AcCd2BiO6 (R3, rhombohedral), -1.2% isotropic strain within the (0001) plane | r2SCAN meta-GGA | effective mass of electrons: 0.29 m_e
MoW3S8 (Imm2, orthorhombic), -0.5% axial strain in the [100] direction | GFN1-xTB (tight binding) | effective mass of electrons: 0.78 m_e
CTe2 (Pbcn, orthorhombic) | rVV10 (remark: doubtful) | effective mass of electrons: 0.59 m_e
Cd5ZnSSe5 (P3m1, trigonal) | HSE06 hybrid DFT | effective mass of electrons: 0.13 m_e
HgZn4SSe4 (R3m, rhombohedral) | r2SCAN meta-GGA | effective mass of electrons: 0.10 m_e
C10H6O6 (C2/c, monoclinic), at a pressure of 3 GPa | SOGGA11 | effective mass of electrons: 2.98 m_e
ZnO, strained +0.75% in shear between [11-20] and [1-100] | HSE06 hybrid DFT | effective mass of electrons: 0.24 m_e [measured: unstrained ZnO (P63mc): electron mass 0.3 m_e]
CS2 (Cmce, orthorhombic), at a pressure of 2 GPa | DFT-LDA | effective mass of electrons: 0.45 m_e
YbOCl (R-3m), -2% uniaxial strain along [11-20] | HSE06+D3 | effective mass of electrons: 1.17 m_e
CsCrTe2 (R3m, rhombohedral), biaxially strained by +1% in the (0001) plane, cell otherwise fixed | GGA-PBEsol | effective mass of electrons: 0.33 m_e
chalcopyrite AgGaS2 (I-42d), +3.6% biaxial strain in the (100) plane, other dimensions held | GGA-PBEsol | effective mass of electrons: 0.12 m_e
CsNa2Sb (Fm-3m, cubic) | HSE06 hybrid DFT | effective mass of electrons: 0.29 m_e
Mg8SeTe7 (Pmm2, orthorhombic), +4.5% [010] uniaxial strain, lateral dimensions fixed | DFT-LDA | effective mass of electrons: 0.15 m_e
Ca2NCl (R-3m, rhombohedral) | TPSS | effective mass of electrons: 0.59 m_e
C14H20MnN2S10 (P-1) | HSE06+D3(BJ) (remark: doubtful) | effective mass of electrons: 3.34 m_e
BaTiS4 (C2/c, monoclinic) | WC (remark: doubtful) | effective mass of electrons: 2.54 m_e
CsCdAs3O6 (R3, rhombohedral) | DFT-LDA | effective mass of electrons: 0.89 m_e
SrAg2SiS3Se (P1, triclinic) | TASK | effective mass of electrons: 0.34 m_e
RbIn2TlSe4 (P-6m2, hexagonal) | rMS-RPBEl | effective mass of electrons: 0.33 m_e
LiScPb2O6 (P-31m, trigonal) | r2SCAN meta-GGA | effective mass of electrons: 0.34 m_e
C4H11NO2S (Pmn2_1, orthorhombic), strained +2.25% in shear between [100] and [001] | r²SCAN+D3(BJ) | effective mass of electrons: 0.99 m_e
CsBrCl2 (P6_3/mmc, hexagonal), +1% isotropic strain within the (0001) plane | TASK | effective mass of electrons: 2.99 m_e
double perovskite Cs2NaScCl6 (Fm-3m, cubic) | HSE06 hybrid DFT (remark: doubtful) | effective mass of electrons: 2.60 m_e
WS2 (P-6m2, hexagonal) | rVV10 | effective mass of electrons: 0.64 m_e